{"compound": "rhombohedral Mn3NiNa3S8", "space_group": "R-3m", "method": "r²SCAN", "volume [Å³/atom]": 19}
{"compound": "tetragonal Fe2TaSc", "space_group": "P4/mmm", "method": "r²SCAN", "volume [Å³/atom]": 14}
{"compound": "Y5ScSb6", "space_group": "C2/m", "method": "r2SCAN+rVV10", "volume [Å³/atom]": 29}
{"compound": "triclinic MnKP2Se7", "space_group": "P1", "method": "r2SCAN+rVV10", "volume [Å³/atom]": 27}
{"compound": "orthorhombic Ga2IrEu", "space_group": "Cmcm", "method": "r²SCAN", "volume [Å³/atom]": 20}
{"compound": "Sr2Co3O8", "space_group": "P-1", "method": "r2SCAN+U", "volume [Å³/atom]": 12}
{"compound": "monoclinic TiSbO3Cl", "space_group": "C2/m", "method": "r2SCAN+rVV10", "volume [Å³/atom]": 15}
{"compound": "monoclinic VTl2KF6", "space_group": "P21/c", "method": "r2SCAN+U", "volume [Å³/atom]": 18}
{"compound": "monoclinic Ca2O2H2IBr", "space_group": "Cm", "method": "r²SCAN", "volume [Å³/atom]": 20}
{"compound": "monoclinic TmPr2Tl3Te6", "space_group": "C2/m", "method": "r2SCAN+rVV10", "volume [Å³/atom]": 35}
{"compound": "orthorhombic SnCu3", "space_group": "Cmcm", "method": "r²SCAN", "volume [Å³/atom]": 14, "observed": "volume = 14.28 Å³/atom (293 K, diffraction)"}
{"compound": "hexagonal InAuSm", "space_group": "P-62m", "method": "r²SCAN", "volume [Å³/atom]": 24, "observed": "volume = 23.16 Å³/atom (diffraction)"}
{"compound": "monoclinic AcNd2Na3Te6", "space_group": "C2/m", "method": "r2SCAN+rVV10", "volume [Å³/atom]": 34}
{"compound": "rhombohedral ZrNiF6", "space_group": "R-3", "method": "r2SCAN+U", "volume [Å³/atom]": 14}
{"compound": "orthorhombic Al2Ga3P3S3", "space_group": "Pmm2", "method": "r²SCAN", "volume [Å³/atom]": 21}
{"compound": "tetragonal IrRh2", "space_group": "I4/mmm", "method": "r²SCAN", "volume [Å³/atom]": 14}